Simulation summary

compound & symmetry & method & remark & incompressibility [GPa] & experimental value \\
\hline
bcc tantalum & - & CHGNet 0.3.0 (machine-learned potential) & - & 195 & bulk modulus 200 GPa \\
Co₂PtSc & P4/mmm & SevenNet-0 (machine-learned potential) & doubtful: it relaxed to a cell whose proportions differ from the given one's by over 8% & 146 & - \\
AlSe₂ & P1̄ & rev-vdW-DF2 & - & 21 & - \\
Bi₅InCa₂ & I4/mmm & DFT-HSE06 & - & 46 & - \\